Calculated properties

formula; space group; system; functional; remark; result; experiment
Al2PAs; R3m; point defect Va_Al^{0} (next to 1 As and 3 P), biaxially strained by -1% in the (0001) plane ({111} in cubic notation), cell of 28 atoms; DFT (PBEsol); -; "mean outward shift of the defect site's first shell of neighbours -0.175 Å; largest shift of a host atom 0.347 Å"; -
La2GeBr2; R-3m; -; r²SCAN+D3(BJ); -; "lattice constant a 4.404 Å; lattice constant c 29.84 Å; density 5.071 g/cm³; mean distance to the nearest neighbour 3.074 Å; mean spacing of the layers 9.948 Å"; -
TaNbC2; R-3m; -; DFT (r2SCAN); -; "lattice constant a 3.165 Å; lattice constant c 30.99 Å"; -
NiFe; R-3m; (11-20) slab, 5.0 Å thick layer; DFT (PBE); -; "mean distance to the nearest neighbour 2.430 Å; distance between the film's outermost nuclei 3.689 Å; shortest distance between two atoms 2.406 Å"; -
SnGe3Si2N8; Imm2; neutral Sn-on-Si antisite, 28-atom cell, from the pure elements; DFT (PBEsol); -; formation energy 3.84 eV; -
In2AsSb; P3m1; (11-20) slab, 9.0 Å thick layer; DFT (r2SCAN); -; electron affinity 3.97 eV; -
Ta2TiC3; P-3m1; point defect Va_Ta^{0}, simulation box of 24 atoms; DFT (PBE); -; "mean outward shift of the defect site's first shell of neighbours 0.047 Å; largest shift of a host atom 0.073 Å"; -
ReWS4; Pm; atomically thin sheet, 2 ML; PBE+D3(BJ); -; density of states within about 0.2 eV of the Fermi level 0.465 states/eV per atom; -
TiMoN2; P-6m2; (11-20) slab, 5.7 Å thick layer; r²SCAN+rVV10; -; work function 4.15 eV; -
Sn2GeSi; P3m1; -; DFT (PBE); -; lowest optical phonon at the zone centre (negative if imaginary) 41.28 cm⁻¹; -
NiAs2; -; (111)-oriented film, roughly 10 Å in thickness, outermost As sites occupied by Sb; DFT (PBE); -; work function 4.43 eV; -
BN; P-6m2; sheet, 3 layers; HSE06@PBE; -; calculated band gap 5.77 eV; BN (P-6m2): optical gap 5.83 eV (film, 1 layer, UV-vis absorption)
BaSrZrTiO6; Pmmm; -; DFT (PBEsol); -; bulk modulus 172 GPa; -
ScMnAu4; C2/m; (010) slab, 7.2 Å thick layer; DFT (PBE); -; calculated band gap 0.00 eV; -
WMoS2Se2; Pm; atomically thin sheet, 2 ML; PBE+D3(BJ); doubtful; electron affinity 4.97 eV; -
Sc3In2N5; Immm; (010) surface, 4.6 Å film; PET-OMAD-S (machine-learned potential); -; surface energy 1.03 J/m²; -